{"formula": "Ba(NO3)Cl", "sg": "Pnma", "expt.": "volume 16.41 Å³/atom (302 K, diffraction)", "xc": "r²SCAN+rVV10", "mean atomic volume [Å³/atom]": 16.0}
{"formula": "SnHgAg₂TeSe₃", "sg": "Cm, no. 8", "xc": "r²SCAN+rVV10", "mean atomic volume [Å³/atom]": 28.9}
{"formula": "Ba₄As₄Se₁₁", "sg": "Pnnm, no. 58", "xc": "r²SCAN+rVV10", "mean atomic volume [Å³/atom]": 28.8}
{"formula": "GdTiSbO6", "sg": "Pna21", "xc": "HSE06", "mean atomic volume [Å³/atom]": 11.9}
{"formula": "NbSe₃", "sg": "P2₁/m, no. 11", "xc": "r²SCAN+rVV10", "mean atomic volume [Å³/atom]": 21.4}
{"formula": "AlZn₂AgTe₄", "sg": "I4̄, no. 82", "xc": "r²SCAN+rVV10", "mean atomic volume [Å³/atom]": 29.1}
{"formula": "LiSr8Cu15O16", "sg": "C2/m", "xc": "HSE06", "mean atomic volume [Å³/atom]": 14.7}
{"formula": "Ni₂K₂TeO₆", "sg": "C2/m, no. 12", "xc": "r²SCAN+U", "mean atomic volume [Å³/atom]": 13.6}
{"formula": "HgAgO₂", "sg": "C2/m, no. 12", "xc": "r2SCAN", "mean atomic volume [Å³/atom]": 15.2}
{"formula": "Hf15AuGe16", "sg": "Cm", "case": "no spin", "xc": "r2SCAN", "mean atomic volume [Å³/atom]": 18.4}
{"formula": "BaAg3Zn2", "sg": "Cmcm", "xc": "r²SCAN+rVV10", "mean atomic volume [Å³/atom]": 21.4}
{"formula": "MoPt₃₁S₃₂", "sg": "Imm2, no. 44", "xc": "r2SCAN", "mean atomic volume [Å³/atom]": 18.8}
{"formula": "Cu3POSe3", "sg": "Cm", "xc": "r2SCAN", "mean atomic volume [Å³/atom]": 18.9}
{"formula": "Pb3Bi(PO4)3", "sg": "Cc", "xc": "HSE06", "mean atomic volume [Å³/atom]": 15.2}
{"formula": "V₂ThBaO₈", "sg": "I4̄m2, no. 119", "xc": "r2SCAN", "mean atomic volume [Å³/atom]": 15.7}
{"formula": "YTa2N4", "sg": "Pnma", "xc": "r2SCAN", "mean atomic volume [Å³/atom]": 11.7}